First-principles data

| compound | symmetry | system | functional | calculated E_gap [eV] | measured |
|---|---|---|---|---|---|
| PtN2O2 | R-3m | at 2 GPa | HSE06+D3 | 3.40 | - |
| trigonal ZrPt₂S₂Se₄ | P3m1 | +1.5% shear deformation between [112̄0] and [11̄00] | HSE06+D3(BJ) | 0.00 | - |
| cubic MgTiCu₄ | F4̄3m | - | vdW-DF-C09 | 0.00 | - |
| monoclinic Ca₃WO₆ | C2/m | +3% axial strain in the [100] direction | HSE | 4.54 | unstrained Ca3WO6 (P21/c): band gap = 3.6 eV (powder, diffuse reflectance) |